Relaxed structures from a DFT study of BAs (F-43m) with Cd on 1.56% of the B sites (5.7×10²⁰ cm⁻³); periodic array of neutral dopants, at the undoped r2SCAN lattice

They can include metastable forms, forms that only their symmetry keeps from distorting, and reference structures, such as a clean host or a free molecule. Many lattices were held, and may come from another functional.

A doped cell (64 As, 63 B and 1 Cd atoms), relaxed in r2SCAN on the undoped crystal's lattice:
128
Lattice="0 9.5689 9.5689 9.5689 0 9.5689 9.5689 9.5689 0" pbc="T T T"
Cd 0 0 0
B 2.44 2.44 0.011
B 7.129 7.129 0.011
As 3.616 3.616 1.193
As 5.953 5.953 1.193
As 1.378 1.378 1.378
As 8.191 8.191 1.378
B 2.44 0.011 2.44
B 0.011 2.44 2.44
B 9.558 7.129 2.44
B 7.129 9.558 2.44
As 3.616 1.193 3.616
As 1.193 3.616 3.616
As 5.981 3.587 3.587
As 3.587 5.981 3.587
As 8.376 5.953 3.616
As 5.953 8.376 3.616
As 10.762 8.376 3.589
As 8.376 10.762 3.589
B 4.784 4.784 4.784
B 7.176 7.176 4.788
B 11.959 7.179 4.784
B 9.569 9.569 4.787
B 7.179 11.959 4.784
B 11.961 11.961 4.788
As 5.953 1.193 5.953
As 3.587 3.587 5.981
As 8.376 3.616 5.953
As 1.193 5.953 5.953
As 5.981 5.981 5.981
As 10.765 5.98 5.98
As 3.616 8.376 5.953
As 8.373 8.373 5.982
As 13.157 8.373 5.98
As 5.98 10.765 5.98
As 10.765 10.765 5.982
As 8.373 13.157 5.98
B 7.129 0.011 7.129
B 9.558 2.44 7.129
B 0.011 7.129 7.129
B 2.44 9.558 7.129
B 7.176 4.788 7.176
B 11.959 4.784 7.179
B 4.788 7.176 7.176
B 9.569 7.177 7.177
B 14.353 7.179 7.179
B 7.177 9.569 7.177
B 11.961 9.569 7.177
B 4.784 11.959 7.179
B 9.569 11.961 7.177
B 14.35 11.961 7.176
B 11.961 14.35 7.176
B 7.179 14.353 7.179
As 8.191 1.378 8.191
As 1.378 8.191 8.191
As 5.953 3.616 8.376
As 10.762 3.589 8.376
As 3.616 5.953 8.376
As 8.373 5.982 8.373
As 13.157 5.98 8.373
As 5.982 8.373 8.373
As 10.765 8.372 8.372
As 15.549 8.376 8.376
As 3.589 10.762 8.376
As 8.372 10.765 8.372
As 13.156 10.765 8.373
As 5.98 13.157 8.373
As 10.765 13.156 8.373
As 8.376 15.549 8.376
B 7.129 2.44 9.558
B 9.569 4.787 9.569
B 2.44 7.129 9.558
B 7.177 7.177 9.569
B 11.961 7.177 9.569
B 4.787 9.569 9.569
B 9.569 9.569 9.569
B 14.351 9.569 9.569
B 7.177 11.961 9.569
B 11.961 11.961 9.569
B 9.569 14.351 9.569
B 14.353 14.353 9.571
As 8.376 3.589 10.762
As 5.98 5.98 10.765
As 10.765 5.982 10.765
As 3.589 8.376 10.762
As 8.372 8.372 10.765
As 13.156 8.373 10.765
As 5.982 10.765 10.765
As 10.765 10.765 10.765
As 15.549 10.762 10.762
As 8.373 13.156 10.765
As 13.157 13.157 10.765
As 10.762 15.549 10.762
B 7.179 4.784 11.959
B 11.961 4.788 11.961
B 4.784 7.179 11.959
B 9.569 7.177 11.961
B 14.35 7.176 11.961
B 7.177 9.569 11.961
B 11.961 9.569 11.961
B 4.788 11.961 11.961
B 9.569 11.961 11.961
B 14.353 11.959 11.959
B 7.176 14.35 11.961
B 11.959 14.353 11.959
As 8.373 5.98 13.157
As 5.98 8.373 13.157
As 10.765 8.373 13.156
As 8.373 10.765 13.156
As 13.157 10.765 13.157
As 10.765 13.157 13.157
As 15.551 13.156 13.156
As 13.156 15.551 13.156
B 11.961 7.176 14.35
B 7.176 11.961 14.35
B 7.179 7.179 14.353
B 9.569 9.569 14.351
B 14.353 9.571 14.353
B 11.959 11.959 14.353
B 9.571 14.353 14.353
B 14.353 14.353 14.353
B 19.135 14.353 14.353
B 14.353 19.135 14.353
As 8.376 8.376 15.549
As 10.762 10.762 15.549
As 13.156 13.156 15.551
As 15.551 15.551 15.551
B 14.353 14.353 19.135
